| compound | space group | method | atomic volume [Å^3/atom] | experimental value |
|---|---|---|---|---|
| ZrAu$_{5}$Al$_{2}$ intermetallic | P4/mmm, #123 | r²SCAN | 17 | - |
| TlLaI (thallium lanthanum iodide) | R$\bar{3}$m, #166 | r²SCAN | 39 | - |
| Tb2TiN2S2 | Cmce | r²SCAN | 16 | - |
| Sc$_{6}$WO$_{12}$ (scandium tungsten oxide) | R$\bar{3}$, #148 | r²SCAN | 11 | volume 11.64 Å³/atom (diffraction) |
| K$_{2}$Ru$_{3}$Rh$_{3}$P$_{5}$ (potassium ruthenium rhodium phosphide) | I$\bar{4}$m2, #119 | r²SCAN+rVV10 | 18 | - |
| ZnGaON | P3m1, #156 | HSE | 12 | - |
| ilmenite NaBiO3 | R-3 | r²SCAN | 14 | volume 14.31 Å³/atom (diffraction) |
| BaGaGeH | P3m1, #156 | r²SCAN+rVV10 | 21 | - |